At the hybrid DFT (HSE06) level, FePd5Sb (space group P4/mmm) shows a mean density of states in a window of roughly ±0.4 eV centred on E_F of 0.200 states/eV per atom and a maximum spin magnetic moment on a single atom of 3.942 μ_B.
According to DFT (r2SCAN), Mo2Se3Te (space group Cm) has a mean density of states in a window of roughly ±0.4 eV centred on E_F of 0.246 states/eV per atom.
According to HISS, Sc6TeSe4 (space group C2/m) (on the lattice of Sc6TeS4) has a mean density of states in a window of roughly ±0.4 eV centred on E_F of 0.362 states/eV per atom.
According to hybrid DFT (HSE06), Zr10MnW (space group P-1) has a mean density of states in a window of roughly ±0.4 eV centred on E_F of 0.933 states/eV per atom.
According to DFT (LDA), NbMoRu2Co2 (space group Cm) has a mean density of states in a window of roughly ±0.4 eV centred on E_F of 1.091 states/eV per atom.
According to DFT (LDA), VWS2Se2 (space group P-3m1) has a mean density of states in a window of roughly ±0.4 eV centred on E_F of 0.420 states/eV per atom, a spin polarisation near the Fermi level of -1.26 % and a maximum spin magnetic moment on a single atom of 0.163 μ_B.
According to hybrid DFT (HSE06), La2Pd3PtAgGa3 (space group Cm) has a mean density of states in a window of roughly ±0.4 eV centred on E_F of 0.433 states/eV per atom.
According to DFT (PBEsol), Cu6Hf2TaAs6 (space group P-31m) (-1.5% biaxial strain in the (11-20) plane) has a mean density of states in a window of roughly ±0.4 eV centred on E_F of 0.365 states/eV per atom, a strain energy per atom of 4.055 meV per atom and an average in-plane normal stress (+ tensile, − compressive) of -2.671 GPa.
At the DFT (r2SCAN) level, CoPdFe6Pt2Ni6 (space group Cm) shows a mean density of states in a window of roughly ±0.4 eV centred on E_F of 0.802 states/eV per atom, a spin polarisation near the Fermi level of -64.84 % and a maximum spin magnetic moment on a single atom of 3.153 μ_B.
According to DFT (r2SCAN), Y6Cu6InGe2 (space group C2/m) has a mean density of states in a window of roughly ±0.4 eV centred on E_F of 0.579 states/eV per atom.
According to r2SCAN+D3(BJ), YIrAgAl5 (space group C2/m) has a mean density of states in a window of roughly ±0.4 eV centred on E_F of 0.308 states/eV per atom.
At the DFT (r2SCAN) level, tetragonal W5Si3 (+1.6% biaxial strain in the (110) plane) shows a mean density of states in a window of roughly ±0.4 eV centred on E_F of 0.563 states/eV per atom, a strain energy per atom of 11.78 meV per atom and an average in-plane normal stress (+ tensile, − compressive) of 7.797 GPa.
At the DFT (PBEsol) level, Ir3Fe (space group Cmcm) (+2% biaxial strain in the (001) plane) shows a mean density of states in a window of roughly ±0.4 eV centred on E_F of 1.069 states/eV per atom, a maximum spin magnetic moment on a single atom of 2.414 μ_B, a strain energy per atom of 17.83 meV per atom and an average in-plane normal stress (+ tensile, − compressive) of 10.42 GPa.
At the DFT (PBEsol) level, Ca2CoNi3 (space group C2/m) (+2.4% uniaxial strain along [010]) shows a mean density of states in a window of roughly ±0.4 eV centred on E_F of 1.051 states/eV per atom, a maximum spin magnetic moment on a single atom of 1.052 μ_B, a strain energy per atom of 3.134 meV per atom and a uniaxial stress (tension positive) of 2.852 GPa.
At the DFT (r2SCAN) level, Hf5Al3 (space group I4/mcm) shows a mean density of states in a window of roughly ±0.4 eV centred on E_F of 0.945 states/eV per atom.
At the hybrid DFT (HSE06) level, Mn3CoFe6Ni6 (space group I4mm) (+3% uniaxial strain along [001], other dimensions held) shows a mean density of states in a window of roughly ±0.4 eV centred on E_F of 0.281 states/eV per atom, a spin polarisation near the Fermi level of -34.29 % and a maximum spin magnetic moment on a single atom of 3.828 μ_B.
According to DFT (PBEsol), Y2Hf3NbRh6 (space group I4mm) has a mean density of states in a window of roughly ±0.4 eV centred on E_F of 0.854 states/eV per atom.
At the DFT (LDA) level, Pd9Pb2Ge (space group P-3m1) (on the lattice of Pd9SnPb2) shows a mean density of states in a window of roughly ±0.4 eV centred on E_F of 0.475 states/eV per atom.
At the DFT (r2SCAN) level, Cr5B3 (space group I4/mcm) (-0.75% biaxial strain in the (001) plane) shows a mean density of states in a window of roughly ±0.4 eV centred on E_F of 0.743 states/eV per atom, a strain energy per atom of 2.078 meV per atom and an average in-plane normal stress (+ tensile, − compressive) of -4.909 GPa.
According to DFT (LDA), CaMg5InGa (space group C2/c) has a mean density of states in a window of roughly ±0.4 eV centred on E_F of 0.320 states/eV per atom.
At the DFT (r2SCAN) level, TiN (space group P63/mmc) shows a mean density of states in a window of roughly ±0.4 eV centred on E_F of 0.433 states/eV per atom and an energy per atom referenced to the WC-type structure of -110.4 meV per atom.
According to DFT (r2SCAN), Ga3Al3N4As2 (space group P3m1) (on the lattice of Ga3Al3N4P2) has a mean density of states in a window of roughly ±0.4 eV centred on E_F of 0.103 states/eV per atom.
At the DFT (PBEsol) level, Ni9GeSb2 (space group P4/mmm) (-3% uniaxial strain along [001]) shows a mean density of states in a window of roughly ±0.4 eV centred on E_F of 0.684 states/eV per atom, a strain energy per atom of 5.922 meV per atom and a uniaxial stress (tension positive) of -5.065 GPa.
According to DFT (r2SCAN), Na2Fe2OSe2 (space group I4/mmm) (spins up-up-down-down) has a mean density of states in a window of roughly ±0.4 eV centred on E_F of 0.300 states/eV per atom, a maximum spin magnetic moment on a single atom of 3.508 μ_B and an energy difference E − E(ferromagnetic start) of -3.647 meV per Fe atom. When Na2Fe2OSe2 (I4/mmm) is measured, the ordered moment is 3 μB (powder, for Fe, 57Fe Mössbauer hyperfine field extrapolated to 0 K).
According to vdW-DF-cx, Zr4Ta2SiC4 (space group C2/m) (at 4 GPa) has a mean density of states in a window of roughly ±0.4 eV centred on E_F of 0.334 states/eV per atom.
At the DFT (PBEsol) level, LaLuP2 (space group P4/mmm) (P2/m order with 67% unlike pairs) shows a mean density of states in a window of roughly ±0.4 eV centred on E_F of 0.170 states/eV per atom and a configurational energy (R-3m ordering taken as zero) of 73.94 meV per atom.
At the DFT (r2SCAN) level, UIrSn2 (space group Immm) shows a mean density of states in a window of roughly ±0.4 eV centred on E_F of 0.707 states/eV per atom, a spin polarisation near the Fermi level of 48.43 % and a maximum spin magnetic moment on a single atom of 2.696 μ_B.
According to hybrid DFT (HSE06), MnAu8Cu2 (space group C2/m) (+1.5% biaxial strain in the (100) plane) has a mean density of states in a window of roughly ±0.4 eV centred on E_F of 0.244 states/eV per atom, a spin polarisation near the Fermi level of -1.60 % and a maximum spin magnetic moment on a single atom of 4.489 μ_B.
According to DFT (r2SCAN), Ba5Sr3Ca2Zn2 (space group I4mm) (I4mm order with 53% unlike pairs) has a mean density of states in a window of roughly ±0.4 eV centred on E_F of 1.237 states/eV per atom and a configurational energy (Imm2 ordering taken as zero) of 8.824 meV per atom.
At the rev-vdW-DF2 level, Sb10Te3 (space group R-3m) shows a mean density of states in a window of roughly ±0.4 eV centred on E_F of 0.203 states/eV per atom.
At the DFT (PBEsol) level, CoPt4 (space group I4/mmm) (spins ferromagnetic) shows a mean density of states in a window of roughly ±0.4 eV centred on E_F of 1.315 states/eV per atom, a spin polarisation near the Fermi level of -14.97 % and a maximum spin magnetic moment on a single atom of 1.921 μ_B.
According to DFT (r2SCAN), GeP2 (space group Pa-3) has a mean density of states in a window of roughly ±0.4 eV centred on E_F of 0.223 states/eV per atom.